First-principles data

Sr<sub>5</sub>Ag [P4/mmm, no. 123] / DFT (LDA) / average volume per atom 39.4 Å³ per atom
1T-NbS<sub>2</sub> / rev-vdW-DF2 / average volume per atom 18.9 Å³ per atom
MgZnMo2N4 [P-3m1] / AM05 / average volume per atom 9.8 Å³ per atom
C4H8N2S2 [C2/c], at 6 GPa / rVV10 / average volume per atom 7.8 Å³ per atom [observed: C4H8N2S2 (C2/c) at ambient pressure: volume 9.57 Å³/atom (273 K, diffraction)]